Computed values

rhombohedral VTiC (space group #166) by SevenNet-0 (machine-learned potential) => bulk modulus 155 GPa
TaB (space group Cmcm) by HSE03 (remark: without LO-TO splitting) => highest zone-center phonon frequency 605 cm-1
monoclinic Mg3CaO2S2 (space group #5) by r2SCAN meta-GGA => mean electron effective mass 0.31 m_e
tetragonal Ca2OPo (space group #129) by HSE06 hybrid DFT (remark: without LO-TO splitting) => highest zone-center phonon frequency 408 cm-1
orthorhombic LiAuNb (space group #67), lattice fixed to that of NbAuAg by r2SCAN meta-GGA (remark: without LO-TO splitting) => highest zone-center phonon frequency 312 cm-1
SnPbC3Si3 (space group Pm) by SOGGA => volume 15.1 Å³/atom
rhombohedral Al2Zn3Te6 (space group #146) by HISS => calculated band gap 2.82 eV
tetragonal Mo3V5 (space group #123), lattice fixed to that of Ta5Mo3 by optB86b-vdW => density of states within about 0.2 eV of the Fermi level 1.436 states/eV per atom
rhombohedral B7N6P (space group #160) by r2SCAN meta-GGA => formation energy -0.92 eV/atom
trigonal Ca2MgF6 (space group #162) by N12-SX => calculated smallest direct gap 9.264 eV
Cu3NbSe3Te (space group R3m) by r2SCAN meta-GGA => mean electron effective mass 1.03 m_e
trigonal TlScGeI6 (space group #149) by r2SCAN meta-GGA => density 4.760 g/cm³, mean distance to the nearest neighbour 2.976 Å, lattice constant a 7.607 Å, lattice constant c 7.542 Å, mean distance from the I site to its 2 nearest neighbours 2.947 Å
HfOS (space group P4/nmm) by HSE06 hybrid DFT => calculated band gap 1.95 eV
rhombohedral perovskite CuLaO3 by WC => volume 11.4 Å³/atom; vs expt.: volume = 11.54 Å³/atom (diffraction)
trigonal MoSiGe (space group #153) by HSE06 hybrid DFT (remark: without LO-TO splitting) => highest zone-center phonon frequency 369 cm-1
tetragonal potassium niobate (space group #99), [001] axis strained uniaxially by -1% by HSE06 hybrid DFT => calculated band gap 2.94 eV
trigonal PtNbHfS6 (space group #156), lattice fixed to that of HfTiPtS6 by r2SCAN+rVV10 => lowest optical phonon at the zone centre (negative if imaginary) 24.55 cm⁻¹
tetragonal Al3IrRh2 (space group #123) by rMS-RPBEl => density of states within about 0.2 eV of the Fermi level 0.247 states/eV per atom
trigonal Zn2Mg2S3Se (space group #156), [11-20] axis strained uniaxially by +2% by HSE06 hybrid DFT => volume 22.3 Å³/atom
YVSe4 (space group I41/a) by DFT (PBEsol) => lowest optical phonon at the zone centre (negative if imaginary) 35.57 cm⁻¹
tetragonal SnHf2 (space group #139) by r2SCAN meta-GGA => density of states within about 0.2 eV of the Fermi level 0.456 states/eV per atom, mean Fermi velocity 3.537 10⁵ m/s, Drude plasma energy (mean over directions) 2.785 eV, Drude plasma energy (in the basal plane) 2.369 eV, Drude plasma energy (along c) 3.471 eV, resistivity times mean free path, ρλ (mean over directions) 33.38 10⁻¹⁶ Ω m²
orthorhombic NiIrMo2 (space group #47) by vdW-DF => volume 14.6 Å³/atom
aluminum arsenide, -0.75% (110) biaxial strain by r2SCAN meta-GGA (remark: without LO-TO splitting) => highest zone-center phonon frequency 364 cm-1; vs expt.: unstrained AlAs (zinc blende, F-43m): highest zone-centre phonon = 363 cm⁻¹ (Raman)
Cs3K2AgSb2 (space group R-3m) by DFT-LDA => mean electron effective mass 0.19 m_e